Computed values

muriate of potash by r²SCAN → V/N 31.1 Å3/atom; vs experimental value: volume 31.15 Å³/atom (diffraction)